Computed values

| compound | space group | system | functional | bulk modulus [GPa] | expt. |
|---|---|---|---|---|---|
| GaAs | F-43m | on the lattice of GaP | DFT-LDA | 123 | unstrained GaAs (zincblende, F-43m): bulk modulus = 75.5 GPa (300 K) |
| Mo4ZrHfN6 | P3m1 | - | PET-OMat-S (machine-learned potential) | 288 | - |
| Zn2STe | R3m | - | DFT-LDA | 66 | - |
| HfCrCN | P4/mmm | - | MACE-MPA-0 (machine-learned potential) | 242 | - |
| wurtzite MgTe | P63mc | - | revPBE | 32 | - |
| AlV6SiC4 | P-6m2 | - | PET-OMat-S (machine-learned potential) | 199 | - |
| TiMoCo4 | F-43m | - | MACE-MPA-0 (machine-learned potential) | 175 | - |
| HgMgO2 | P3m1 | - | PET-OMat-S (machine-learned potential) | 90 | - |
| HfS | P6_3mc | - | PET-MAD-S 1.6 (machine-learned potential) | 110 | - |
| HfW2TaSi4 | Pm | - | PET-OMat-S (machine-learned potential) | 196 | - |
| MnFeCo2Ni4 | P-4m2 | - | PET-OMat-S (machine-learned potential) | 175 | - |
| NbP | I4_1md | - | GGA-PBEsol | 201 | bulk modulus = 207 GPa (synchrotron XRD in a diamond anvil cell) |
| HgZnSSe | R3m | - | PET-OMAD-S (machine-learned potential) | 59 | - |
| Mg2AsBr | R3m | - | DFT-LDA | 30 | - |
| Zn8SnSiGe2 | I4/mmm | - | PET-OMat-S (machine-learned potential) | 54 | - |
| Zn3CTe | Pmmm | - | MACE-MPA-0 (machine-learned potential) | 58 | - |